DFT results

CuO (space group P4/nmm) / vdW-DF-C09 (remark: doubtful: it relaxed to a cell whose proportions differ from the given one's by over 8%) / atomic volume 10.6 Å3/atom; vs experiment: CuO (C2/c): volume 10.11 Å³/atom (diffraction)
InLi3O2 (space group Cmme, #67) / MACE-MPA-0 (machine-learned potential) (remark: doubtful: it relaxed to a cell whose proportions differ from the given one's by over 8%) / highest zone-center phonon frequency of the computed cell 749.0 1/cm
Ga2Te2ClI, freestanding sheet, +3% biaxial strain in its plane / PBEsol / m_h* (harmonic average over directions) 0.399 m_e / energy relative to the unstrained structure 8.729 meV atom⁻¹ / mean in-plane stress (σ_xx + σ_yy)/2 (negative in compression) 1.217 N/m
VSeTe (space group R3m, #160) / PBE / electronic density of states near the Fermi level (within about 0.2 eV) 0.483 states/eV per atom / average v_F 2.248 10⁵ m/s / degree of spin polarisation around E_F -29.11 % / maximum spin magnetic moment on a single atom 0.690 μ_B
BiSbSTe2 (space group R3m), +2.4% biaxial strain in the (0001) plane / LDA / effective mass of electrons 0.32 m_e
wurtzite AlN (space group P63mc), +1.6% uniaxial strain along [0001] / PET-OMat-S (machine-learned potential) (remark: without LO-TO splitting) / highest phonon wavenumber at q = 0 (without LO–TO splitting) 693 1/cm; vs experiment: AlN (F-43m): highest zone-centre phonon 646 cm⁻¹ (film, infrared spectroscopic ellipsometry)
TaNb2P3 (space group I4/mmm, #139), at 4 GPa / PBE / electronic density of states near the Fermi level (within about 0.2 eV) 0.732 states/eV per atom
HfV2TaN4 (space group P3m1, #156) / PBE / density 10.71 g/cm3 / average nearest-neighbour interatomic distance 2.139 Å / lattice parameter along the a axis 2.937 Å / cell parameter along the c axis 21.48 Å / mean V-site bond distance (CN = 6) 2.115 Å
NbP (space group I41md, #109), -2% biaxial strain in the (001) plane / PBE / softest optical mode frequency at q = 0 (negative if unstable) 181.8 1/cm
Hf2ZrTiN4 (space group P2/m, #10), +2% biaxial strain in the (100) plane / PBEsol / longest Zr bond length in the first coordination shell 2.270 Å / perpendicular strain ε_⊥ along the (100) normal -1.570 %
Mg2ZnO3 (space group P-3m1), -1.5% uniaxial strain along [0001], other dimensions held / PBEsol+D3(BJ) / softest optical mode frequency at q = 0 (negative if unstable) 155.9 1/cm / relative permittivity ε_r (electronic contribution, averaged over directions) 3.728 / long-wavelength refractive index n_∞ averaged over polarisation directions 1.931 / optical anisotropy Δn (n_e − n_o) -0.026
ScCl3 (space group P63/m, #176) / PBEsol / atomic volume 27.2 Å3/atom; vs experiment: ScCl3 (R-3): volume 26.11 Å³/atom (293 K, diffraction)
Pb2HfTiO6 (space group I4mm, #107), at 2.5 GPa / PBEsol / atomic volume 12.9 Å3/atom
CdZn3SeSTe2 (space group Cm, #8) / Stillinger-Weber (force field) / atomic volume 26.1 Å3/atom
ScGeSbS4 (space group Cmme) / PBE / atomic volume 22.2 Å3/atom
PbCdSSe (space group P63mc, #186), -1.5% uniaxial strain along [0001] / PBE / calculated minimum vertical band gap 1.204 eV